Simulation summary

DFT-PBEsol gives TiNb2Ga [P4/mmm, no. 123] (remark: doubtful) an average electron speed at the Fermi level of 2.882 10⁵ m/s.
DFT (r2SCAN) predicts that Sn3SiCGe3 [Amm2, no. 38] has a mass density of 5.352 g/cm³, an average nearest-neighbor distance of 2.408 angstrom, an a-axis lattice constant of 4.067 angstrom, a b of 8.156 angstrom, a length of lattice vector c of 11.49 angstrom and an average distance between each Si atom and its closest neighbour of 2.514 angstrom.
PET-OMat-S (machine-learned potential) predicts that Mg2CdZn3Te6 [P3m1, no. 156] has a mean atomic volume of 32 Å3/atom.
MACE-MPA-0 (machine-learned potential) predicts that WRh4 [I4/mmm] has an enthalpy of formation of -0.1 eV/atom.
HSE03 predicts that TiTaSb [I4/mmm, no. 139] has a bulk elastic modulus of 141 GPa.
hybrid DFT (HSE06) predicts that SrCo2B2N [I4/mmm, no. 139] (at 5 GPa) has a theoretical band gap of 0.0 eV.
PET-OMat-S+D3(BJ) (machine-learned potential) gives N4I3BrCl4 [P-1, no. 2] an enthalpy of formation of -0.4 eV/atom.
GAM predicts that La6As2PSb3 [C2/m, no. 12] has an enthalpy of formation of -0.9 eV/atom.
r²SCANh gives Fr2MoOI5 [I4mm, no. 107] (-3% uniaxial strain along [110]) (remark: not the ground state) a mean atomic volume of 44 Å3/atom.
HSE06+BSE predicts that CaAsPN4 [Cc, no. 9] has a binding energy E_bind of the lowest momentum-direct exciton of 0.615 eV, a photon energy of the first optically allowed exciton resonance of 4.174 eV and an index of refraction n at a wavelength of 589 nm accounting for electron-hole attraction of 2.195.
optB88-vdW predicts that Na2TiCrS4 [P2/m, no. 10] (on the lattice of Na2TiCrSe4) has a spin polarization around the Fermi energy of 99.52 % and a largest single-site spin moment (m_max) of 3.179 Bohr magnetons.
AM05 gives SrP [C2/m, no. 12] (remark: doubtful: it includes the strain energy of another functional's geometry) an enthalpy of formation of -0.8 eV/atom.
DFT-PBEsol predicts that Fr4ZnAsP [R3m, no. 160] has a shear sound speed (polycrystalline) of 1.067 km s⁻¹ and a Debye characteristic temperature from elastic data of 100.4 K.
In experiments on Sn2OF2 (C2/m), the volume is 18.87 Å³/atom (diffraction). r²SCAN+rVV10 predicts that Sn2OF2 [C2/m, no. 12] has a mean atomic volume of 18 Å3/atom.
r²SCAN-L predicts that HfPb2GeO8 [Pmmm, no. 47] has a mean atomic volume of 13 Å3/atom.
In experiments on unstrained NiSi (Pnma), the band gap is 0 eV (metallic, no gap). hybrid DFT (HSE06) predicts that ε-FeSi-type nickel monosilicide (-2.4% uniaxial strain along [001]) has a theoretical band gap of 0.0 eV.
HSE12s predicts that SrMg2Bi2 [P-3m1, no. 164] has a theoretical minimum direct band gap of 1.126 eV.
DFT-PBEsol gives LaAgIn3 [I4mm, no. 107] an enthalpy of formation of -0.4 eV/atom.
Experimentally, Mn2FeGa (tetragonal Heusler (D0_22-type), I4/mmm) has a saturation moment per atom of 0.1775 μB (5 K, magnetometry). WC gives Mn2FeGa [P4/mmm, no. 123] a net magnetic moment μ of 1.4 Bohr magnetons per atom.
DFT (LDA) gives Ba3PtO4 [I4/mmm, no. 139] (-1% biaxial strain in the (001) plane) a mean atomic volume of 17 Å3/atom.
DFT (LDA) predicts that Cs2TlVSe4 [I-42m, no. 121] (-2.25% uniaxial strain along [110]) has an E(ε) − E(0) of 0.078 meV atom⁻¹ and a uniaxial stress σ (positive in tension) of -0.027 GPa.
DFT (r2SCAN) predicts that MgCd5Te6 [P3m1, no. 156] has a lowest optical-branch frequency at the BZ center (negative for an imaginary mode) of 18.62 cm^-1, a mean phonon thermal conductivity κph at a temperature of 300 K of 4.467 W/(m·K), a basal-plane (⊥ c) lattice thermal conductivity at T = 300 K of 4.860 W/(m·K) and a mean phonon thermal conductivity κph at 300 K, excluding phonon-isotope scattering of 4.545 W/(m·K).
r²SCAN+D3(BJ) predicts that Mo3S5Te [Cm, no. 8] has a lowest optical-branch frequency at the BZ center (negative for an imaginary mode) of 141.7 cm^-1.
DFT (LDA) predicts that HfMnAuRh [F-43m, no. 216] has a mean atomic volume of 16 Å3/atom.